cubic RuTa2W (space group No. 216)
functional: HSEsol
theoretical band gap: 0.00 eV

orthorhombic As2BaMgSr (space group No. 36)
functional: DFT (LDA)
theoretical band gap: 0.91 eV

NaAsTi2O6 (space group C2/m)
functional: DFT-PBEsol
theoretical band gap: 1.91 eV

β-vanadia, -1.2% uniaxial strain along [100]
functional: PBEsol+DMFT
theoretical band gap: 2.35 eV
experiment: unstrained V2O5 (orthorhombic layered (Pmmn)): optical gap 2.38 eV (optical reflectance)

LaLuO3 (space group Pnma), -2% uniaxial strain along [100]
functional: DFT-HSE06
theoretical band gap: 6.32 eV
experiment: LaLuO3 (Pnma): optical gap 5.6 eV (at an unstated temperature, on a single crystal)

SrLa2O4 (space group C2/m)
functional: r2SCAN+D3(BJ)
theoretical band gap: 2.69 eV

tetragonal LaMg2Pt2 (space group No. 123)
functional: HISS
theoretical band gap: 0.00 eV

trigonal Al2C4Mo3V3 (space group No. 164), on the lattice of Ta3Mo3Al2C4
functional: HISS
theoretical band gap: 0.00 eV

tetragonal SiSrZn3 (space group No. 107)
functional: DFT-r2SCAN
theoretical band gap: 0.00 eV

tetragonal CuPtW (space group No. 129), +1% biaxial strain in the (110) plane
functional: DFT-HSE06
theoretical band gap: 0.00 eV

hexagonal AsAuN2Ti4 (space group No. 187)
functional: DFT-HSE06
theoretical band gap: 0.00 eV

full-Heusler AlFe2Ta (space group No. 225)
functional: DFT-HSE06
theoretical band gap: 1.82 eV

ScSbO4 (space group P21/c)
functional: DFT-HSE06
theoretical band gap: 4.02 eV

MgSn (space group P-6m2)
functional: PBEsol+SOC
theoretical band gap: 0.00 eV

tetragonal ordered NaBeAs0.75P0.25 (space group No. 107)
functional: r2SCAN-L
theoretical band gap: 1.74 eV

rhombohedral ordered Sn0.5Ge0.5 (space group No. 166)
functional: DFT-HSE06
theoretical band gap: 0.00 eV